DFT results

- TiCa2O4 (P4_2/ncm, #138): r2SCAN magnetization M 0.00 Bohr magnetons per atom
- BeB2Se4 (I-4, #82): r2SCAN static dielectric constant ε0 8.3
- Co2ThB6 (Immm, #71): r2SCAN crystal density 8.34 g/cm3, E_hull (compound itself excluded from the hull) 95 meV atom⁻¹, atomization energy per atom 6.28 eV/atom, DOS at EF 0.35 per eV per atom
- alpha-quartz-type AlPO4: r2SCAN frequency of the most intense IR-active phonon from 770 to 1250 cm⁻¹ 1101 cm-1, IR intensity ratio I_max(770–1250 cm⁻¹)/I_total(full spectrum) 35 %, integrated molar absorption coefficient of the strongest IR line from 770 to 1250 cm⁻¹ 1565 km/mol per formula unit, volume-normalised total infrared band strength in the range 770–1250 cm⁻¹ 40.01 km/mol per Å³
- Na4Ga7N6 (P3m1): r2SCAN crystal density 4.12 g/cm3, atomization energy per atom 3.50 eV/atom, DOS at EF 0.168 per eV per atom
- InS (R3m, #160): r2SCAN+rVV10 with independent particles and r2SCAN+rVV10's gap, where absorption reaches 1 per μm absorption onset (α = 1 μm⁻¹) 1.36 eV
- Rb4OBr2 (I4/mmm, #139): r2SCAN cell volume per atom 36.9 Å³ per atom [experimental value: volume = 36.52 Å³/atom (diffraction)]
- BeOs4ReW2B2 (P2/m, #10): r2SCAN cell volume per atom 12.1 Å³ per atom
- CuSr2SbI2 (R3m, #160): r2SCAN+rVV10 theoretical Kane energy at the minimum direct band gap 8.56 eV
- NbScZn2O6 (R3, #146): r2SCAN cell volume per atom 11.1 Å³ per atom
- ZrScGe (I4/mmm, #139): r2SCAN cell volume per atom 20.6 Å³ per atom
- LuYTl2 (Fm-3m): r2SCAN magnetization M 0.00 Bohr magnetons per atom